Computed values

- cubic SiO2 (P213, #198), +2.4% uniaxial strain along [110]: BKS (force field) (remark: doubtful) atomic volume 13.5 A^3/atom [experiment: unstrained SiO2 (P213): volume 15.29 Å³/atom (diffraction)]
- B1 ScN: PBE electronic density of states near the Fermi level (within about 0.2 eV) 0.022 states/eV per atom
- RbLaF4 (R-3m): LDA calculated energy band gap 6.57 eV
- rhombohedral Ta3Al2C3Si2 (R3m, #160): PBEsol electronic density of states near the Fermi level (within about 0.2 eV) 0.230 states/eV per atom
- trigonal CuCd5O6 (P31m, #157): MACE-MPA-0 (machine-learned potential) incompressibility 95 GPa
- orthorhombic BaSi (Cmcm, #63), +3% biaxial strain in the (001) plane, other dimensions held: SevenNet-0 (machine-learned potential) strain energy 11.29 meV atom⁻¹, average in-plane normal stress (+ tensile, − compressive) 1.829 GPa
- rhombohedral PbHgTe2 (R-3m, #166): PET-MAD-S 1.6 (machine-learned potential) C44 6.08 GPa
- hexagonal Fe3SSe2 (P63/mmc, #194): PBE (remark: doubtful) magnetization M 0.06 μB per atom